Task: estimate the r2SCAN meta-GGA result for FeLa2LiO6 (C2/m).
Answer: largest atomic moment 2.37 μB, magnetisation 0.00 T and lead of parallel spins over the best other order -12 meV per magnetic atom

Task: estimate the r2SCAN meta-GGA result for F5FeMn2O (P-42_1m).
Answer: largest atomic moment 4.18 μB, magnetisation 0.00 T and lead of parallel spins over the best other order -112 meV per magnetic atom

Task: estimate the r2SCAN meta-GGA result for TlCoO2 (R32).
Answer: largest atomic moment 2.59 μB, magnetisation 0.00 T and lead of parallel spins over the best other order -189 meV per magnetic atom

Task: estimate the r2SCAN+U result for Cr3F7 (P-1).
Answer: largest atomic moment 2.95 μB, magnetisation 0.00 T and lead of parallel spins over the best other order -31 meV per magnetic atom

Task: estimate the r2SCAN meta-GGA result for U3O6F (C2/m).
Answer: largest atomic moment 1.63 μB and magnetisation 0.00 T

Task: estimate the r2SCAN meta-GGA result for O3V2 (C2/m).
Answer: largest atomic moment 1.59 μB, magnetisation 0.00 T, size of the spin polarisation at Fermi level 0.0 % and lead of parallel spins over the best other order -14 meV per magnetic atom
Experimentally, O3V2 (phase not stated) has an ordered moment of 1.2 μB (for V, antiferromagnetic insulating phase).

Task: estimate the r2SCAN+rVV10 result for CuFeSe2 (R3m).
Answer: largest atomic moment 3.33 μB, magnetisation 0.00 T, size of the spin polarisation at Fermi level 0.0 % and lead of parallel spins over the best other order -292.5 meV per magnetic atom

Q: What does r2SCAN+U+rVV10 give for CrF5V (C2/c)?
A: The largest atomic moment is 3.05 μB, the magnetisation is 0.00 T and the lead of parallel spins over the best other order is -1 meV per magnetic atom.
In the lab, it shows a saturation moment per atom of 0.123 μB.

Q: What does r2SCAN+U give for Ni3O8Pt2 (C2/m)?
A: The largest atomic moment is 1.69 μB, the magnetisation is 0.00 T and the lead of parallel spins over the best other order is -77 meV per magnetic atom.

Task: estimate the r2SCAN+U+rVV10 result for Cl4FeK (C2).
Answer: largest atomic moment 3.89 μB, magnetisation 0.00 T and lead of parallel spins over the best other order -4.8 meV per magnetic atom

Q: What does r2SCAN meta-GGA give for K2PtBi (Cmcm)?
A: The largest atomic moment is 0.12 μB, the magnetisation is 0.04 T, the size of the spin polarisation at Fermi level is 47 % and the lead of parallel spins over the best other order is 5 meV per magnetic atom.

Task: estimate the r2SCAN meta-GGA result for NaEuTi2O6 (P1).
Answer: largest atomic moment 5.94 μB, magnetisation 0.58 T and lead of parallel spins over the best other order 5 meV per magnetic atom

Task: estimate the r2SCAN+U result for FeI6Ru (P-31m).
Answer: largest atomic moment 3.85 μB, magnetisation 0.00 T and lead of parallel spins over the best other order -5 meV per magnetic atom

Q: What does r2SCAN+U give for RbMn6As7O24 (P21/m)?
A: The largest atomic moment is 4.25 μB, the magnetisation is 0.00 T and the lead of parallel spins over the best other order is -5 meV per magnetic atom.

Task: estimate the DFT (PBE) result for Co6Fe4LiZr (P4/mmm).
Answer: largest atomic moment 2.81 μB, magnetisation 1.50 T, size of the spin polarisation at Fermi level 52 % and lead of parallel spins over the best other order 110 meV per magnetic atom

Q: What does r2SCAN meta-GGA give for MnOs4Ti2V (I4/mmm)?
A: The largest atomic moment is 3.43 μB, the magnetisation is 0.38 T, the size of the spin polarisation at Fermi level is 37 % and the lead of parallel spins over the best other order is 129 meV per magnetic atom.

Q: What does r2SCAN+U give for Ag2CuFeO4 (P2/m)?
A: The largest atomic moment is 4.00 μB.

Q: What does r2SCAN+U give for FeO (P3_121)?
A: The largest atomic moment is 3.37 μB, the magnetisation is 0.00 T and the lead of parallel spins over the best other order is -42 meV per magnetic atom.
In the lab, FeO (Fm-3m) shows an ordered moment of 4.03 μB (for Fe, for the composition Fe₀.₉₉O, at 8 K, by neutron diffraction, on a powder).

Task: estimate the r2SCAN+U result for AlFeLi2O4 (P2/m).
Answer: largest atomic moment 3.98 μB, magnetisation 0.00 T and lead of parallel spins over the best other order -11 meV per magnetic atom

Q: What does DFT (PBE) give for TiF3 (Pm-3m)?
A: The largest atomic moment is 0.72 μB, the magnetisation is 0.19 T, the size of the spin polarisation at Fermi level is 100 % and the lead of parallel spins over the best other order is 27 meV per magnetic atom.

Q: What does r2SCAN+rVV10 give for AgAuTcI6 (R3)?
A: The largest atomic moment is 2.18 μB, the magnetisation is 0.00 T and the lead of parallel spins over the best other order is -22 meV per magnetic atom.

Task: estimate the r2SCAN meta-GGA result for Gd4Pd9Sn3 (Pm-3m) (remark: the magnetic order is undecided).
Answer: largest atomic moment 7.05 μB, magnetisation 0.55 T and size of the spin polarisation at Fermi level 1 %

Q: What does r2SCAN meta-GGA give for FeRhSb (F-43m)?
A: The largest atomic moment is 3.43 μB, the magnetisation is 0.84 T, the size of the spin polarisation at Fermi level is 9 % and the lead of parallel spins over the best other order is 19 meV per magnetic atom.

Task: estimate the r2SCAN meta-GGA result for O4OsRbSr (P4/nmm).
Answer: largest atomic moment 1.05 μB, magnetisation 0.00 T and lead of parallel spins over the best other order -159.9 meV per magnetic atom

Task: estimate the r2SCAN+rVV10 result for CrInSe3 (R3m) (remark: the magnetic order is undecided).
Answer: largest atomic moment 3.01 μB, magnetisation 0.29 T and lead of parallel spins over the best other order 0.0 meV per magnetic atom

Task: estimate the r2SCAN meta-GGA result for Fe4O11Sr2Y2 (Pm).
Answer: largest atomic moment 3.70 μB, magnetisation 0.00 T and lead of parallel spins over the best other order -365 meV per magnetic atom

Task: estimate the r2SCAN+U+rVV10 result for CoI8LaSc4 (P4/m).
Answer: largest atomic moment 1.54 μB and magnetisation 0.00 T

Task: estimate the r2SCAN meta-GGA result for BaMoN2 (P4/nmm).
Answer: largest atomic moment 0.48 μB, magnetisation 0.23 T, size of the spin polarisation at Fermi level 7 % and lead of parallel spins over the best other order 5 meV per magnetic atom

Q: What does r2SCAN+rVV10 give for RbFeOBr2 (Pbcm)?
A: The largest atomic moment is 3.40 μB, the magnetisation is 0.00 T and the lead of parallel spins over the best other order is -364 meV per magnetic atom.

Task: estimate the r2SCAN meta-GGA result for CuFe2NaS4 (P1).
Answer: largest atomic moment 3.22 μB, magnetisation 0.00 T and lead of parallel spins over the best other order -514 meV per magnetic atom

Task: estimate the r2SCAN meta-GGA result for Na3Pu2F12 (P1) (remark: the magnetic order is undecided).
Answer: largest atomic moment 3.48 μB, magnetisation 0.37 T and lead of parallel spins over the best other order 0.0 meV per magnetic atom

Task: estimate the DFT (PBE) result for MnS3 (P21/m).
Answer: largest atomic moment 2.54 μB, magnetisation 0.00 T, size of the spin polarisation at Fermi level 0.0 % and lead of parallel spins over the best other order -5 meV per magnetic atom